Computed values

We ran PET-OMat-S (machine-learned potential) on ordered Hg0.5Zn0.5Se (Pmc2_1) (remark: without LO-TO splitting) and found that its highest optical phonon frequency at Γ is 201 cm⁻¹. We ran PBEsol on Ag2GaSr (R-3m) (uniaxial strain ε = -1.6% along [1-100]) (remark: without LO-TO splitting) and found that its highest optical phonon frequency at Γ is 184 cm⁻¹. We ran HSE06+D3(BJ) on 1T-ZrTe2 (P-3m1) (+2% uniaxial strain along [11-20]) (remark: without LO-TO splitting) and found that its highest optical phonon frequency at Γ is 239 cm⁻¹. We ran PBEsol on Ga2TaZn (P4/mmm) (remark: without LO-TO splitting) and found that its highest optical phonon frequency at Γ is 221 cm⁻¹. When S4Se6Sn4Zr (P3m1) is calculated with rVV10 (remark: without LO-TO splitting), the highest optical phonon frequency at Γ is 300 cm⁻¹. We ran PBEsol on D019 Fe3Sn (+1.8% [11-20]/[0001] shear strain) (remark: without LO-TO splitting) and found that its highest optical phonon frequency at Γ is 272 cm⁻¹. We ran PBEsol on Bi2Ca2Sr (P-3m1) (remark: without LO-TO splitting) and found that its highest optical phonon frequency at Γ is 176 cm⁻¹. When AuCsF6 (R-3) is calculated with PBEsol (remark: without LO-TO splitting), the highest optical phonon frequency at Γ is 614 cm⁻¹. When it is measured, the highest zone-centre phonon is 640 cm⁻¹ (powder, infrared absorption). We ran r2SCAN on full-Heusler LiPd2Si (remark: without LO-TO splitting) and found that its highest optical phonon frequency at Γ is 429 cm⁻¹. We ran PET-OMat-S (machine-learned potential) on NV3 (P6_322) (remark: without LO-TO splitting) and found that its highest optical phonon frequency at Γ is 666 cm⁻¹. When BaBi2O2S3Sr (Cm) is calculated with PBEsol (remark: without LO-TO splitting), the highest optical phonon frequency at Γ is 548 cm⁻¹. We ran PET-OMat-S (machine-learned potential) on GaNi2Pd (P4/mmm) ((110) in-plane biaxial strain of +1.6%) (remark: without LO-TO splitting) and found that its highest optical phonon frequency at Γ is 240 cm⁻¹. We ran HSE06+D3 on BaO6SSe (R3) ((0001) in-plane biaxial strain of +1.6%) (remark: without LO-TO splitting) and found that its highest optical phonon frequency at Γ is 1262 cm⁻¹. When InGaAs2 (Cm) (+1.5% biaxial strain in the (001) plane, other dimensions held) is calculated with r2SCAN (remark: without LO-TO splitting), the highest optical phonon frequency at Γ is 242 cm⁻¹. We ran r2SCAN on BiGaO3 (Pcca) ((010) in-plane biaxial strain of +1.5%) (remark: without LO-TO splitting) and found that its highest optical phonon frequency at Γ is 732 cm⁻¹. We ran r²SCAN+D3(BJ)-ATM on alpha-cristobalite GeO2 (P4_12_12) ((110) in-plane biaxial strain of +2%) (remark: without LO-TO splitting) and found that its highest optical phonon frequency at Γ is 948 cm⁻¹. As measured, unstrained GeO2 (rutile-type, P42/mnm) has a highest zone-centre phonon of 873 cm⁻¹ (300 K, micro-Raman spectroscopy).